r2SCAN gives Ce$_{4}$Rh$_{12}$Si (cerium rhodium silicide) (space group Im$\bar{3}$m) a total magnetic moment per atom of 0.00 Bohr magnetons per atom.
PBE predicts that Li$_{2}$ZrP$_{2}$ (lithium zirconium phosphide) (space group P$\bar{3}$m1) has a crystal density of 3.26 g/cm^3, a decomposition energy ΔE$_{d}$ (compound minus competing phases) of -1 meV/atom, a cohesion energy of 4.24 eV per atom and a DOS at E$_{F}$ of 0.09 per eV per atom.
r2SCAN gives KCu$_{2}$F$_{5}$ (potassium copper fluoride) (space group Pmc2$_{1}$) a mean atomic volume of 15.8 Å^3/atom.
HSE06 gives NaLi$_{2}$NbO$_{4}$ (sodium lithium niobium oxide) (space group Pmn2$_{1}$) an enthalpy of formation of -2.42 eV per atom.
a study of an altermagnet's splitting in HSE06 (with r²SCAN's k-mesh correction) predicts that CuFeO(PO$_{4}$) (space group C2/c) (remark: from a coarse k-mesh) has an average altermagnetic spin splitting (HSE06) of 0.086 eV.
r2SCAN predicts that MnVO$_{3}$ (manganese vanadium oxide) (space group Pna2$_{1}$) has an enthalpy of formation of -2.34 eV per atom.
r²SCAN+rVV10 predicts that LuAuO$_{2}$ (lutetium gold oxide) (space group R$\bar{3}$m) has a crystal density of 10.87 g/cm^3 and a cohesion energy of 5.96 eV per atom.
r2SCAN gives LiLa$_{2}$Ni$_{2}$N$_{3}$ (lithium lanthanum nickel nitride) (space group Immm) a crystal density of 5.54 g/cm^3, a cohesion energy of 4.96 eV per atom and a DOS at E$_{F}$ of 0.086 per eV per atom.
HSE06 gives CsLi$_{2}$FeF$_{6}$ (cesium lithium iron fluoride) (space group I4mm) a HSE06 band gap reduction on ferromagnetic spin alignment of 1.09 eV and a FM-state bandgap (HSE06) of 4.03 eV.
r2SCAN predicts that NiBe3 (space group I4/mmm) has a crystal density of 4.26 g/cm^3, a cohesion energy of 4.30 eV per atom and a DOS at E$_{F}$ of 0.23 per eV per atom.
r2SCAN predicts that K$_{2}$PdCr$_{9}$S$_{16}$ (potassium palladium chromium sulfide) (space group P$\bar{1}$) has a mean atomic volume of 18.7 Å^3/atom.
r²SCAN+rVV10 gives BaTeO$_{3}$ (space group R3m) a mean atomic volume of 17.0 Å^3/atom. Experiment gives BaTeO3 (P21/m) a volume of 18.76 Å³/atom (diffraction).
r²SCAN+U predicts that FrFeSn$_{2}$O$_{6}$ (francium iron tin oxide) (space group Cm) has an enthalpy of formation of -1.84 eV per atom.
r2SCAN predicts that Ba2SbAs (space group P31m) has an enthalpy of formation of -1.25 eV per atom.
r2SCAN predicts that AcCmO3 (space group P3m1) has a maximum magnetic moment on an individual atom of 6.26 Bohr magnetons, a μ_0M_s of 0.00 T and a ferromagnetic stabilization energy relative to the lowest competing magnetic order of -8 meV per magnetic atom.
r2SCAN gives LaGa$_{2}$ intermetallic (space group I4$_{1}$/amd) a total magnetic moment per atom of 0.00 Bohr magnetons per atom.
PBEsol+DMFT at 600 K with U = 5.8 eV, paramagnetic predicts that BaLa2Cr2TiO9 (space group P-3m1) (u: 5.8, double counting: following, kelvin: 600) has a maximum persistent local magnetic moment along one axis in the paramagnetic state (DMFT) of 2.9 Bohr magnetons and a largest instantaneous local magnetic moment along one axis from DMFT of 3.02 Bohr magnetons.
r2SCAN gives HfNb$_{3}$Ge (hafnium niobium germanide) (space group I4/mmm) a decomposition energy ΔE$_{d}$ (compound minus competing phases) of 61 meV/atom and a DOS at E$_{F}$ of 0.79 per eV per atom.
DD-r²SCANH gives Ca(BH4)2 (space group C2) a DD-r²SCANH E$_{g}$(min. direct) − E$_{g}$(fundamental) of 0.57 eV.
PBE predicts that Th$_{3}$C$_{2}$N$_{3}$ (space group Cm) has a total magnetic moment per atom of 0.00 Bohr magnetons per atom.
PBEsol+U+V (U and V by linear response) gives MoIBr$_{2}$ (space group Cmcm) (element: Mo) a maximum atomic moment m$_{max}$ within PBEsol+U+V of 2.24 Bohr magnetons.
r²SCAN+rVV10 predicts that Li$_{2}$CrTi$_{2}$OF$_{14}$ (space group I4$_{1}$/a) has a shear elastic modulus of 13 GPa and an E-modulus of 33.1 GPa.
r²SCAN+rVV10 gives CsHgBr2Cl (space group P4/mbm) a mean atomic volume of 33.4 Å^3/atom.
r2SCAN predicts that SrCa(BH$_{4}$)$_{3}$F (space group C222$_{1}$) has an enthalpy of formation of -0.69 eV per atom.